DFT results

| Formula | Space group | Case | Theory | Remark | Result | lab value |
|---|---|---|---|---|---|---|
| NdCu3Fe4O12 | No. 204 | - | HSE | 4f levels left out | calculated band gap E_g 0.00 eV | - |
| AgCdAlTe3 | No. 9 | - | r²SCAN | - | total magnetic moment per atom 0.00 μ_B/atom | - |
| Sr2GeS4 | No. 11 | (011) surface plane | r²SCAN | - | γ_surf 0.32 J/m2 | - |
| Pr3RuCl3 | No. 62 | - | r2SCAN+rVV10 | 4f moments left out; the magnetic order is undecided | maximum local moment m_max 0.14 Bohr magnetons; net magnetization 0.03 T; absolute value of the spin polarization at E_F 23 % | - |
| G-phase Ta6Fe16Si7 | - | - | r²SCAN | the magnetic order is undecided | maximum local moment m_max 2.21 Bohr magnetons; net magnetization 0.89 T; absolute value of the spin polarization at E_F 37 % | - |
| CaPb6Sn2 | Immm | - | r²SCAN | - | atomic volume 30.1 A^3/atom | - |
| LaB2O4Cl | No. 2 | - | Boltzmann equation in r2SCAN+rVV10 | - | wave-like tunneling fraction of the lattice thermal conductivity at 300 K from the Boltzmann transport equation with r2SCAN 7.00 %; r2SCAN Boltzmann-equation mean phonon linewidth relative to frequency at 300 K 2.30 %; average lattice thermal conductivity at 300 K (r2SCAN+rVV10) 4 W/(m·K) | - |
| Y6IrCd5 | No. 71 | - | Eliashberg theory (on r2SCAN's linear response, with PBEsol's spin-orbit correction) | - | r2SCAN electronic specific heat coefficient γ, including any spin-orbit correction 22.63 mJ/(mol K²); anisotropic Eliashberg T_c (r2SCAN, with any spin-orbit correction) 0.1 K; EPC constant λ 0.38; superconducting transition temperature from isotropic Eliashberg theory 0.1 K; London penetration depth λ_L in the clean limit 82 nm; r2SCAN superconducting coherence length in the clean limit, including any spin-orbit correction 3175 nm | - |
| Pd4Cu3 | No. 12 | (31-1) surface plane | r²SCAN | - | electron work function 5.05 eV | - |
| barium carbodiimide | No. 167 | - | r²SCAN | - | ΔH_f -0.89 eV atom⁻¹ | BaCN2 (phase not stated): formation enthalpy -63.6 kcal/mol, or -0.689 eV/atom (298 K) |
| Sc2SbTe | No. 194 | - | linear response in r2SCAN | - | EPC constant λ 0.27 | - |
| arsenic(V) fluoride | No. 194 | - | BSE on r2SCAN | - | fluorine K-edge XANES linear dichroic signal 3.84 Mb; Bethe-Salpeter exciton binding energy E_b of the first F 1s absorption peak 5.2 eV | - |
| Li2Tl2GeTe4 | No. 42 | - | a model fitted to full electron-phonon transport (PBEsol, on bands fitted to HSE06's, with spin-orbit coupling) | - | highest direction-averaged electron power factor (PF), modelled by a fit to full matrix elements 3.3 μW/(cm K²) | - |
| Sc5Rh | No. 12 | - | GGA-PBEsol | - | total magnetic moment per atom 0.00 μ_B/atom | - |
| MnCo2Ga3 | No. 123 | - | r²SCAN | - | atomic volume 12.4 A^3/atom | - |
| Pd3Ge | No. 140 | - | r2SCAN+rVV10 | - | width of the photon-energy range with indefinite permittivity 0.00 eV; CIE 1976 a,b chroma 5; L* value 83; redness (a*) -2; CIE b* 5; lowest plasma energy E_p over electric-field directions 2.09 eV | - |
| LaRhTeO6 | No. 163 | temperature: 300 | HSE | - | lattice contribution to the thermal conductivity at 300 K, maximum over all directions (Boltzmann transport, HSE06) 10.43 W/(m·K); Tr(κ_L)/3 of the isotope-pure crystal at 300 K from the phonon Boltzmann equation with HSE06 9.27 W/(m·K); four-phonon scattering fraction for heat-carrying phonons at 300 K (BTE, HSE06) 4.5 %; phonon mean free path at which the normalized cumulative κ_L reaches 0.5 (BTE with HSE06, T = 300 K) 30.4 nm; lattice thermal conductivity along the a axis at 300 K from the Boltzmann transport equation with HSE06 10.43 W/(m·K); κ_ph,b (300 K, HSE06 BTE) 10.43 W/(m·K) | - |
| zinc rhodate spinel | - | - | r²SCAN | - | atomic volume 11.1 A^3/atom | volume 11.12 Å³/atom (diffraction) |
| Al4SiO8 | No. 12 | - | r2SCAN+rVV10 | - | incompressibility 205 GPa | Al4SiO8 (mullite, Pbam): bulk modulus 166.5 GPa (single crystal, 298 K, derived from single-crystal elastic constants, resonant ultrasound spectroscopy) |
| In3Te2Se2 | No. 12 | (101) surface plane | r2SCAN+rVV10 | - | electron work function 4.45 eV | - |
| Sr2GaSbO6 | R-3 | - | HSE | - | atomic volume 12.2 A^3/atom | - |
| Cu4TiTe4 | No. 121 | - | r2SCAN, Reuss's bound at 300 K | - | B_R (300 K, r2SCAN) 53.0 GPa | - |
| Zr8O3N2 | No. 12 | - | r²SCAN | - | atomic volume 14.8 A^3/atom | - |
| Sc2TiO5 | Cmcm | temperature: 300 | HSE | - | BTE-predicted c-direction phonon thermal conductivity κ_ph at 300 K in HSE06 9.74 W/(m·K) | - |